Calculated properties

Crystal & Symmetry & System & Theory & Remark & Result & expt. \\
\hline
zircon-type TmVO$_{4}$(100) slab & - & t$_{film}$ = 3.5 Å & r2SCAN & - & calculated band gap 1.3 eV & bulk TmVO4 (I41/amd): band gap 3.7 eV (optical measurement) \\
As1 S1 & C2/m, #12 & neutral point defect V$_{\mathrm{S}}$, 36-atom simulation cell, As-rich chemical potentials & HSE06+D3(BJ) & doubtful: it includes the strain energy of another functional's geometry & defect formation energy 2.1 eV & - \\